Computed values

## HfWO4 (P4/mmm)
r2SCAN results
crystal density: 11.49 g/cm³
average nearest-neighbor distance: 2.140 angstrom
lattice constant a: 3.552 angstrom
lattice constant c: 4.885 angstrom
average distance from the W site to its 4 nearest neighbors: 2.133 angstrom

## Pb₂RuNbO₆ (P4/mcc)
MACE-MPA-0 (machine-learned potential) results
max. Γ phonon freq. (computed cell): 697.4 1/cm
energy difference ΔE with respect to the I4/m ordered configuration: 38.39 meV per atom

## KScNb₂O₆ (Amm2), on the lattice of KScTi2O6
PBEsol results
density of states within about 0.2 eV of the Fermi energy: 0.311 states/eV per atom

## Zr₅C₂O₃ (R-3m)
MACE-MPA-0 (machine-learned potential) results
remark: without LO-TO splitting
top zone-centre optical mode: 553 1/cm

## BiSbSe3, sheet, +2.25% biaxial strain in its plane
PBE0@PBE results
calculated energy gap: 1.54 eV

## CuBiTe₂ (P3m1)
PET-OMat-S (machine-learned potential) results
mean atomic volume: 33.5 Å3/atom

## Pb₄SSeTe₂ (Pmm2), +1.6% biaxial strain in the (001) plane
PBE results
remark: doubtful: the result may have an error that comes from the set-up or the analysis
effective mass of electrons: 0.17 m0

## α-Ga₄GeO₈, at 12 GPa
HSE06@PBE results
calculated energy gap: 4.45 eV

## W₃MoSe₈ (P-6m2), +1.5% uniaxial strain along [1-100]
rev-vdW-DF2 results
average strain perpendicular to the loading direction: -0.291 %

## TaNbAs2O10 (Pm)
PBE results
E_form: -1.75 eV/atom

## In₅Sb₄As (Imm2)
PBEsol results
remark: doubtful: it includes the strain energy of another functional's geometry
E_form: -0.08 eV/atom

## ZrTiN₂Cl₂ (Pmm2)
PBE+D3(BJ) results
remark: without LO-TO splitting
top zone-centre optical mode: 681 1/cm

## AgCuO₄ (Imma), -1% uniaxial strain along [010]
PBE results
lattice constant a: 5.564 angstrom
b: 6.104 angstrom
lattice constant c: 9.447 angstrom
crystal density: 4.873 g/cm³
average nearest-neighbor distance: 1.951 angstrom
smallest first-neighbour distance of oxygen: 1.885 angstrom

## cubic perovskite yttrium orthoaluminate (Pm-3m)
optB88-vdW results
mean atomic volume: 10.3 Å3/atom
lab value: YAlO3 (P63/mmc): volume = 12.34 Å³/atom (diffraction)

## TaNbN₂ (Cm), -3% biaxial strain in the (010) plane, other dimensions held
r2SCAN results
density of states within about 0.4 eV of the Fermi energy: 0.439 states/eV per atom
E_strain: 40.49 meV per atom
direction-averaged in-plane stress σ_ip (positive for tension): -17.26 GPa

## CaAl₂ZrO₆ (I-42m), at 5 GPa
PBEsol results
calculated energy gap: 2.73 eV